Zn$_{2}$MgO$_{3}$ (P3m1, no. 156)
functional: PET-MAD-S 1.6 (machine-learned potential)
volume: 12 Å³/atom

HgNBr (P21/c), at 4 GPa
functional: DFT-PBE
hole mass (harmonic mean over directions): 0.484 m_e

Co2CCl2 (P-3m1)
functional: LDA (VWN)
density of states within about 0.2 eV of the Fermi level: 0.724 states/eV per atom
spin polarisation near the Fermi level: -45.74 %
largest spin moment on one atom: 0.634 μB

3R-MoSSe (R3m)
functional: GFN1-xTB (tight binding)
remark: doubtful: it relaxed to a cell whose proportions differ from the given one's by over 8%
volume: 19 Å³/atom

Ag$_{3}$Ba$_{2}$ScO$_{7}$ (Pmmm, no. 47), under 8 GPa
functional: DFT (r2SCAN)
density of states within about 0.4 eV of the Fermi level: 0.139 states/eV per atom

Fe$_{2}$Ni$_{2}$Co (R3m, no. 160)
functional: PET-OMat-S (machine-learned potential)
lowest optical phonon at the zone centre (negative if imaginary): 66.64 cm⁻¹

Ga$_{3}$P$_{2}$As (Imm2, no. 44), -1.2% [001] uniaxial strain
functional: HSE06@PBE
calculated smallest direct gap: 1.871 eV

monoclinic lanthanum tantalate (P2$_{1}$/c, no. 14), +0.5% [010] uniaxial strain
functional: DFT (r2SCAN)
volume: 14 Å³/atom
experimental value: unstrained LaTaO4 (P21/c): volume = 13.63 Å³/atom (diffraction)

Cd3ZnI8, sheet
functional: DFT (LDA)
calculated band gap: 2.2 eV

SnGeSi$_{6}$ (P$\bar{4}$2m, no. 111), +2.25% uniaxial deformation along [110], cell otherwise fixed
functional: DFT-PBE
remark: doubtful: the gap is so narrow that the bands may be crossed or inverted
calculated smallest direct gap: 0.122 eV

SnZrPb$_{2}$O$_{6}$ (Cm, no. 8)
functional: DFT-PBE
static permittivity: 61

powellite (calcium molybdate)
functional: GW (G0W0 from PBE)
calculated smallest direct gap: 5.358 eV
experimental value: band gap = 4.5 eV (tetragonal scheelite, single crystal, optical absorption)

titanium(IV) sulfide, atomically thin sheet
functional: DFT-PBE
ionization energy: 5.8 eV

NbCu (P-6m2)
functional: DFT-PBE
energy of formation: 0.2 eV/atom

3C-aluminum nitride, under biaxial strain of +1.6% in the (110) plane
functional: DFT-PBE
volume: 11 Å³/atom
experimental value: unstrained AlN (P63mc): volume = 10.43 Å³/atom (diffraction)

SnPbGe2 (P-4m2), +0.75% uniaxial strain along [100]
functional: DFT-PBE
volume: 32 Å³/atom

Re$_{2}$Se$_{3}$Te (P3m1, no. 156), constrained to the W$_{2}$Se$_{3}$Te lattice
functional: PBE+D3(BJ)
density of states within about 0.4 eV of the Fermi level: 0.826 states/eV per atom
spin polarisation near the Fermi level: 4.16 %
largest spin moment on one atom: 0.239 μB

AlGaN$_{2}$ (P3m1, no. 156)
functional: DFT-PBE
mean electron mass: 0.23 m_e

ZrTiO$_{4}$ (R$\bar{3}$m, no. 166), under 6 GPa
functional: LAK
hole mass (harmonic mean over directions): 0.655 m_e

TaWSe4 (C2/m), +3% uniaxial strain along [001]
functional: r2SCAN+rVV10
remark: doubtful
density of states within about 0.4 eV of the Fermi level: 0.423 states/eV per atom

InSc$_{6}$N$_{7}$ (R$\bar{3}$m, no. 166), +1.5% [11$\bar{2}$0] uniaxial strain
functional: DFT-PBE
lattice constant c: 54.80 Å
density: 4.829 g/cm³
mean distance to the nearest neighbour: 2.256 Å
shortest distance from Sc to its first shell of neighbours: 2.237 Å
longest distance from Sc to its first shell of neighbours: 2.290 Å
mean transverse strain: -0.290 %

Ni$_{4}$Co$_{2}$FeMn (Pmm2, no. 25), under biaxial strain of +1.5% in the (001) plane
functional: MEAM (force field)
volume: 11 Å³/atom

Rb2KCrO3 (P21/c)
functional: PBE+U
volume: 21 Å³/atom

Ni$_{3}$Mn$_{5}$Nb$_{4}$ (P$\bar{6}$m2, no. 187)
functional: DFT-PBE
largest spin moment on one atom: 0.000 μB

Nb$_{2}$LiO$_{5}$ (Cmcm, no. 63)
functional: DFT (LDA)
density: 4.685 g/cm³
mean distance to the nearest neighbour: 1.901 Å
lattice constant a: 3.858 Å
lattice constant b: 9.774 Å
lattice constant c: 10.26 Å
mean distance from the Nb site to its first shell of neighbours: 1.839 Å

PtTe (P6$_{3}$/mmc, no. 194)
functional: PET-OMat-S (machine-learned potential)
energy relative to the R-3m structure: 140.3 meV/atom

Cd$_{4}$SeTe$_{3}$ (Cm, no. 8), under biaxial strain of -1.2% in the (100) plane
functional: HSE06@PBE
calculated smallest direct gap: 1.121 eV

PdCuSn8 (C222)
functional: DFT-PBEsol
energy of formation: -0.2 eV/atom

AlLuLa$_{2}$O$_{6}$ (C2/m, no. 12), -3.6% [010] uniaxial strain
functional: DFT (r2SCAN)
mean electron mass: 1.15 m_e

antiperovskite AlTi$_{3}$N, +3% [110] uniaxial strain
functional: MACE-MPA-0+D3(BJ) (machine-learned potential)
remark: without LO-TO splitting
top optical phonon: 538 cm-1

PdPtSe$_{2}$S$_{2}$ (P2$_{1}$/c, no. 14), (001) plane strained biaxially by +1.6%, remaining dimensions unchanged
functional: DFT-PBEsol
remark: doubtful: the k-points may have missed a band edge, or a crossing of bands
mean electron mass: 0.83 m_e

Ga$_{2}$PSb (P3m1, no. 156)
functional: DFT-PBEsol
volume: 24 Å³/atom